Simulation summary

When AlN (P63mc) is measured, the thermal conductivity is 170 W/(m K) (packaging material). According to Boltzmann equation in r²SCAN, wurtzite aluminum nitride (P6_3mc, #186) has a share of the lattice thermal conductivity that is tunnelling between modes at 300 K by the Boltzmann equation in r2SCAN of 0.00 %, a ratio of the best direction's lattice thermal conductivity to the worst's at 300 K by the Boltzmann equation in r2SCAN of 1.11, a lattice thermal conductivity in its worst direction at 300 K by the Boltzmann equation in r2SCAN of 308.54 W/(m K), a mean width of the phonons, as a share of their frequency, at 300 K by the Boltzmann equation in r2SCAN of 0.20 % and a mean lattice thermal conductivity in r2SCAN at 300 K of 330.6 W/(m K).
At the Boltzmann equation in r²SCAN level, rhombohedral AlGaAsP (R3m, #160) shows a share of the lattice thermal conductivity that is tunnelling between modes at 300 K by the Boltzmann equation in r2SCAN of 0.00 %, a ratio of the best direction's lattice thermal conductivity to the worst's at 300 K by the Boltzmann equation in r2SCAN of 1.14, a lattice thermal conductivity in its worst direction at 300 K by the Boltzmann equation in r2SCAN of 45.46 W/(m K), a mean width of the phonons, as a share of their frequency, at 300 K by the Boltzmann equation in r2SCAN of 0.50 % and a mean lattice thermal conductivity in r2SCAN at 300 K of 49.7 W/(m K).
At the Boltzmann equation in r²SCAN level, rhombohedral Be3CdSe4 (R3m, #160) shows a share of the lattice thermal conductivity that is tunnelling between modes at 300 K by the Boltzmann equation in r2SCAN of 1.00 %, a ratio of the best direction's lattice thermal conductivity to the worst's at 300 K by the Boltzmann equation in r2SCAN of 2.35, a lattice thermal conductivity in its worst direction at 300 K by the Boltzmann equation in r2SCAN of 5.76 W/(m K), a mean width of the phonons, as a share of their frequency, at 300 K by the Boltzmann equation in r2SCAN of 0.90 % and a mean lattice thermal conductivity in r2SCAN at 300 K of 11.0 W/(m K).
According to Boltzmann equation in r²SCAN+rVV10, Mg2Ga2S5 (P-3m1) has a share of the lattice thermal conductivity that is tunnelling between modes at 300 K by the Boltzmann equation in r2SCAN of 1.84 %, a ratio of the best direction's lattice thermal conductivity to the worst's at 300 K by the Boltzmann equation in r2SCAN of 9.48, a lattice thermal conductivity in its worst direction at 300 K by the Boltzmann equation in r2SCAN of 1.49 W/(m K), a mean width of the phonons, as a share of their frequency, at 300 K by the Boltzmann equation in r2SCAN of 1.35 % and a mean lattice thermal conductivity in r2SCAN (with dispersion forces for layers and chains) at 300 K of 9.94 W/(m K).
At the Boltzmann equation in r²SCAN level, monoclinic ZnSrB2O5 (C2, #5) shows a share of the lattice thermal conductivity that is tunnelling between modes at 300 K by the Boltzmann equation in r2SCAN of 8.54 %, a ratio of the best direction's lattice thermal conductivity to the worst's at 300 K by the Boltzmann equation in r2SCAN of 1.97, a lattice thermal conductivity in its worst direction at 300 K by the Boltzmann equation in r2SCAN of 2.12 W/(m K), a mean width of the phonons, as a share of their frequency, at 300 K by the Boltzmann equation in r2SCAN of 3.66 % and a mean lattice thermal conductivity in r2SCAN at 300 K of 2.97 W/(m K).
According to Boltzmann equation in r²SCAN+rVV10, orthorhombic Zn3HgTe4 (Pmn2_1, #31) has a share of the lattice thermal conductivity that is tunnelling between modes at 300 K by the Boltzmann equation in r2SCAN of 4.38 %, a ratio of the best direction's lattice thermal conductivity to the worst's at 300 K by the Boltzmann equation in r2SCAN of 1.41, a lattice thermal conductivity in its worst direction at 300 K by the Boltzmann equation in r2SCAN of 2.05 W/(m K), a mean width of the phonons, as a share of their frequency, at 300 K by the Boltzmann equation in r2SCAN of 1.64 % and a mean lattice thermal conductivity at 300 K by the Boltzmann equation in r2SCAN of 2.47 W/(m K).
According to Boltzmann equation in r²SCAN+rVV10, tetragonal SnCd2SiAs4 (I-4, #82) has a share of the lattice thermal conductivity that is tunnelling between modes at 300 K by the Boltzmann equation in r2SCAN of 1.24 %, a ratio of the best direction's lattice thermal conductivity to the worst's at 300 K by the Boltzmann equation in r2SCAN of 1.10, a lattice thermal conductivity in its worst direction at 300 K by the Boltzmann equation in r2SCAN of 5.59 W/(m K), a mean width of the phonons, as a share of their frequency, at 300 K by the Boltzmann equation in r2SCAN of 1.27 % and a mean lattice thermal conductivity at 300 K by the Boltzmann equation in r2SCAN of 5.96 W/(m K).
As measured, C (diamond, Fd-3m) has a thermal conductivity of 2000 W/(m K) (type I). At the Boltzmann equation in r²SCAN+rVV10 level, C (Immm) shows a share of the lattice thermal conductivity that is tunnelling between modes at 300 K by the Boltzmann equation in r2SCAN of 0.20 %, a mean width of the phonons, as a share of their frequency, at 300 K by the Boltzmann equation in r2SCAN of 0.13 % and a mean lattice thermal conductivity at 300 K by the Boltzmann equation in r2SCAN of 87.51 W/(m K).
According to Boltzmann equation in r²SCAN+rVV10, MgZn2Te3 (Imm2) has a share of the lattice thermal conductivity that is tunnelling between modes at 300 K by the Boltzmann equation in r2SCAN of 0.64 %, a ratio of the best direction's lattice thermal conductivity to the worst's at 300 K by the Boltzmann equation in r2SCAN of 1.13, a lattice thermal conductivity in its worst direction at 300 K by the Boltzmann equation in r2SCAN of 12.80 W/(m K), a mean width of the phonons, as a share of their frequency, at 300 K by the Boltzmann equation in r2SCAN of 1.06 % and a mean lattice thermal conductivity at 300 K by the Boltzmann equation in r2SCAN of 13.40 W/(m K).
In the lab, ZrSiO4 (I41/amd) shows a thermal conductivity of 5.02 W/(m K) (zircon, ceramic, 298 K). According to Boltzmann equation in r²SCAN, tetragonal zirconium orthosilicate (ZrSiO4) (I4_1/amd, #141) has a share of the lattice thermal conductivity that is tunnelling between modes at 300 K by the Boltzmann equation in r2SCAN of 1.68 %, a ratio of the best direction's lattice thermal conductivity to the worst's at 300 K by the Boltzmann equation in r2SCAN of 1.19, a lattice thermal conductivity in its worst direction at 300 K by the Boltzmann equation in r2SCAN of 20.19 W/(m K), a mean width of the phonons, as a share of their frequency, at 300 K by the Boltzmann equation in r2SCAN of 0.89 %, a mean lattice thermal conductivity at 300 K by the Boltzmann equation in r2SCAN of 21.48 W/(m K) and a mean lattice thermal conductivity in r2SCAN at 300 K in grains of 20 nm of 7.4 W/(m K).
According to Boltzmann equation in r²SCAN, MgZn3Te4 (I-42m) has a share of the lattice thermal conductivity that is tunnelling between modes at 300 K by the Boltzmann equation in r2SCAN of 0.85 %, a ratio of the best direction's lattice thermal conductivity to the worst's at 300 K by the Boltzmann equation in r2SCAN of 1.06, a lattice thermal conductivity in its worst direction at 300 K by the Boltzmann equation in r2SCAN of 12.04 W/(m K), a mean width of the phonons, as a share of their frequency, at 300 K by the Boltzmann equation in r2SCAN of 0.99 %, a mean lattice thermal conductivity at 300 K by the Boltzmann equation in r2SCAN of 12.52 W/(m K) and a mean lattice thermal conductivity in r2SCAN at 300 K in grains of 20 nm of 1.99 W/(m K).
At the Boltzmann equation in r²SCAN level, zincblende magnesium sulphide shows a share of the lattice thermal conductivity that is tunnelling between modes at 300 K by the Boltzmann equation in r2SCAN of 0.45 %, a ratio of the best direction's lattice thermal conductivity to the worst's at 300 K by the Boltzmann equation in r2SCAN of 1.00, a lattice thermal conductivity in its worst direction at 300 K by the Boltzmann equation in r2SCAN of 43.36 W/(m K), a mean width of the phonons, as a share of their frequency, in r2SCAN at 300 K of 0.6 % and a mean lattice thermal conductivity at 300 K by the Boltzmann equation in r2SCAN of 43.36 W/(m K).
Experimentally, ZnSnP2 (I-42d) has a thermal conductivity of 4.2 W/(m K) (polycrystal, 300 K, flash thermal diffusivity). At the Boltzmann equation in r²SCAN+rVV10 level, chalcopyrite ZnSnP2 (I-42d) shows a share of the lattice thermal conductivity that is tunnelling between modes at 300 K by the Boltzmann equation in r2SCAN of 0.43 %, a ratio of the best direction's lattice thermal conductivity to the worst's at 300 K by the Boltzmann equation in r2SCAN of 1.03, a lattice thermal conductivity in its worst direction at 300 K by the Boltzmann equation in r2SCAN of 39.87 W/(m K), a mean width of the phonons, as a share of their frequency, at 300 K by the Boltzmann equation in r2SCAN of 0.34 %, a mean lattice thermal conductivity at 300 K by the Boltzmann equation in r2SCAN of 40.28 W/(m K) and a mean lattice thermal conductivity in r2SCAN with dispersion forces at 300 K in grains of 20 nm of 4.4 W/(m K).
At the Boltzmann equation in r²SCAN level, GeSiO4 (I-4) shows a share of the lattice thermal conductivity that is tunnelling between modes at 300 K by the Boltzmann equation in r2SCAN of 1.83 %, a ratio of the lattice thermal conductivity in r2SCAN at 300 K in the best direction to that in the worst of 1.47, a lattice thermal conductivity in r2SCAN at 300 K in the worst direction of 8.99 W/(m K), a mean width of the phonons, as a share of their frequency, in r2SCAN at 300 K of 1.7 % and a mean lattice thermal conductivity at 300 K by the Boltzmann equation in r2SCAN of 11.78 W/(m K).
At the Boltzmann equation in r²SCAN level, schafarzikite-type zinc antimonite shows a share of the lattice thermal conductivity that is tunnelling between modes at 300 K by the Boltzmann equation in r2SCAN of 17.92 %, a ratio of the best direction's lattice thermal conductivity to the worst's at 300 K by the Boltzmann equation in r2SCAN of 1.80, a lattice thermal conductivity in its worst direction at 300 K by the Boltzmann equation in r2SCAN of 1.63 W/(m K), a mean width of the phonons, as a share of their frequency, at 300 K by the Boltzmann equation in r2SCAN of 3.26 % and a mean lattice thermal conductivity at 300 K by the Boltzmann equation in r2SCAN of 2.06 W/(m K).
According to Boltzmann equation in r²SCAN+rVV10, rhombohedral GaCdSbS (R3m, #160) has a share of the lattice thermal conductivity that is tunnelling between modes at 300 K by the Boltzmann equation in r2SCAN of 0.46 %, a ratio of the best direction's lattice thermal conductivity to the worst's at 300 K by the Boltzmann equation in r2SCAN of 1.19, a lattice thermal conductivity in its worst direction at 300 K by the Boltzmann equation in r2SCAN of 10.74 W/(m K), a mean width of the phonons, as a share of their frequency, at 300 K by the Boltzmann equation in r2SCAN of 0.98 % and a mean lattice thermal conductivity at 300 K by the Boltzmann equation in r2SCAN of 12.07 W/(m K).
At the Boltzmann equation in r²SCAN level, orthorhombic strontium thiogallate (SrGa2S4) (Cccm, #66) shows a share of the lattice thermal conductivity that is tunnelling between modes at 300 K by the Boltzmann equation in r2SCAN of 4.00 %, a ratio of the best direction's lattice thermal conductivity to the worst's at 300 K by the Boltzmann equation in r2SCAN of 2.67, a lattice thermal conductivity in its worst direction at 300 K by the Boltzmann equation in r2SCAN of 2.44 W/(m K), a mean width of the phonons, as a share of their frequency, at 300 K by the Boltzmann equation in r2SCAN of 2.20 % and a mean lattice thermal conductivity at 300 K by the Boltzmann equation in r2SCAN of 3.80 W/(m K).
At the Boltzmann equation in r²SCAN level, rhombohedral Zn4Te3Se (R3m, #160) shows a share of the lattice thermal conductivity that is tunnelling between modes at 300 K by the Boltzmann equation in r2SCAN of 2.00 %, a ratio of the best direction's lattice thermal conductivity to the worst's at 300 K by the Boltzmann equation in r2SCAN of 1.10, a lattice thermal conductivity in its worst direction at 300 K by the Boltzmann equation in r2SCAN of 9.28 W/(m K), a mean width of the phonons, as a share of their frequency, at 300 K by the Boltzmann equation in r2SCAN of 1.20 % and a mean lattice thermal conductivity in r2SCAN at 300 K of 9.91 W/(m K).
At the Boltzmann equation in r²SCAN level, orthorhombic WMg2O5 (Cmcm, #63) shows a share of the lattice thermal conductivity that is tunnelling between modes at 300 K by the Boltzmann equation in r2SCAN of 18.82 %, a ratio of the best direction's lattice thermal conductivity to the worst's at 300 K by the Boltzmann equation in r2SCAN of 2.32, a lattice thermal conductivity in its worst direction at 300 K by the Boltzmann equation in r2SCAN of 2.33 W/(m K), a mean width of the phonons, as a share of their frequency, at 300 K by the Boltzmann equation in r2SCAN of 4.46 %, a mean lattice thermal conductivity at 300 K by the Boltzmann equation in r2SCAN of 3.48 W/(m K) and a mean lattice thermal conductivity in r2SCAN at 300 K in grains of 20 nm of 2.43 W/(m K).
According to Boltzmann equation in r²SCAN+rVV10, Bi8Te3 (R-3m) has a share of the lattice thermal conductivity that is tunnelling between modes at 300 K by the Boltzmann equation in r2SCAN of 8.49 % and a mean width of the phonons, as a share of their frequency, at 300 K by the Boltzmann equation in r2SCAN of 1.43 %.
According to Boltzmann equation in r²SCAN, monoclinic LiSiS2 (P2/m, #10) has a share of the lattice thermal conductivity that is tunnelling between modes at 300 K by the Boltzmann equation in r2SCAN of 11.90 %, a ratio of the best direction's lattice thermal conductivity to the worst's at 300 K by the Boltzmann equation in r2SCAN of 4.23, a lattice thermal conductivity in its worst direction at 300 K by the Boltzmann equation in r2SCAN of 1.02 W/(m K), a mean width of the phonons, as a share of their frequency, at 300 K by the Boltzmann equation in r2SCAN of 7.08 % and a mean lattice thermal conductivity at 300 K by the Boltzmann equation in r2SCAN of 2.44 W/(m K).
Experimentally, SiC (P63mc) has a thermal conductivity of 4.9 W/(cm K) (6H, 300 K). According to Boltzmann equation in r²SCAN, 6H-silicon carbide has a share of the lattice thermal conductivity that is tunnelling between modes at 300 K by the Boltzmann equation in r2SCAN of 0.20 %, a ratio of the best direction's lattice thermal conductivity to the worst's at 300 K by the Boltzmann equation in r2SCAN of 1.57, a lattice thermal conductivity in its worst direction at 300 K by the Boltzmann equation in r2SCAN of 267.52 W/(m K), a mean width of the phonons, as a share of their frequency, in r2SCAN at 300 K of 0.1 % and a mean lattice thermal conductivity in r2SCAN at 300 K of 369.78 W/(m K).
According to Boltzmann equation in r²SCAN, cubic indium germanate has a share of the lattice thermal conductivity that is tunnelling between modes at 300 K by the Boltzmann equation in r2SCAN of 35.00 %, a ratio of the best direction's lattice thermal conductivity to the worst's at 300 K by the Boltzmann equation in r2SCAN of 1.00, a lattice thermal conductivity in its worst direction at 300 K by the Boltzmann equation in r2SCAN of 2.62 W/(m K), a mean width of the phonons, as a share of their frequency, in r2SCAN at 300 K of 5.4 % and a mean lattice thermal conductivity in r2SCAN at 300 K of 2.62 W/(m K).
According to Boltzmann equation in r²SCAN+rVV10, orthorhombic Cd2MgS3 (Imm2, #44) has a share of the lattice thermal conductivity that is tunnelling between modes at 300 K by the Boltzmann equation in r2SCAN of 1.20 %, a ratio of the best direction's lattice thermal conductivity to the worst's at 300 K by the Boltzmann equation in r2SCAN of 1.59, a lattice thermal conductivity in its worst direction at 300 K by the Boltzmann equation in r2SCAN of 6.56 W/(m K), a mean width of the phonons, as a share of their frequency, at 300 K by the Boltzmann equation in r2SCAN of 1.24 % and a mean lattice thermal conductivity in r2SCAN with dispersion forces at 300 K of 8.13 W/(m K).